Calculations on chalcopyrite ZnGeAs2 (at 0.5 GPa) with vdW-DF2 yield a cell volume per atom of 26 Å³ per atom. Experiment gives ZnGeAs2 (I-42d) at ambient pressure a volume of 22.40 Å³/atom (diffraction).